CsLuCdS$_{3}$ [R3m] by DFT-HSE06 => calculated bandgap energy 3.3 eV
CdB$_{2}$Te$_{4}$ [I$\bar{4}$] by HSEsol => calculated bandgap energy 2.0 eV
Li$_{2}$SrSiS$_{4}$ [I$\bar{4}$2m] by DD-r2SCANH with spin-orbit coupling => calculated bandgap energy 4.6 eV; vs measured: band gap = 3.94 eV (powder, 295 K, diffuse reflectance)
HfI3 [P-62m] by DFT-HSE06 => calculated bandgap energy 1.0 eV
vacancy-ordered double perovskite rubidium hexachlorohafnate by DFT-HSE06 => calculated bandgap energy 5.4 eV
TiNbI₅ (titanium niobium iodide) [#2] by r2SCAN+D4 => calculated bandgap energy 0.7 eV
CsAu$_{2}$As [Imma], start: HSE06 by GW (G0W0 from HSE06) => calculated bandgap energy 2.2 eV
Cs2WO4 [C2/m] by r2SCAN+rVV10 => calculated bandgap energy 5.5 eV
LiCaH$_{3}$ [R$\bar{3}$c] by DFT-HSE06 => calculated bandgap energy 3.5 eV
Hf$_{3}$Rh$_{3}$Sb$_{2}$As [Imm2] by DFT-HSE06 => calculated bandgap energy 1.5 eV
AgHgSCl [Pbam] by DFT-HSE06 => calculated bandgap energy 2.3 eV
CoVO$_{4}$ [Cmcm] by r2SCAN+U+rVV10 => calculated bandgap energy 1.9 eV
LuPtSn [P$\bar{6}$2m] by DFT-r2SCAN => calculated bandgap energy 0.0 eV
CdAs$_{2}$ (cadmium diarsenide) [Pna2$_{1}$] by DFT-HSE06 => calculated bandgap energy 1.6 eV; vs measured: CdAs2 (tetragonal, I4122): band gap = 1.0 eV
BaCu$_{2}$SnSe$_{4}$ (barium copper tin selenide) [Ama2] by DD-r2SCANH with spin-orbit coupling => calculated bandgap energy 1.5 eV; vs measured: band gap = 1.72 eV (orthorhombic)
BaCu$_{2}$As$_{2}$ [I4/mmm] by DFT-PBE => calculated bandgap energy 0.0 eV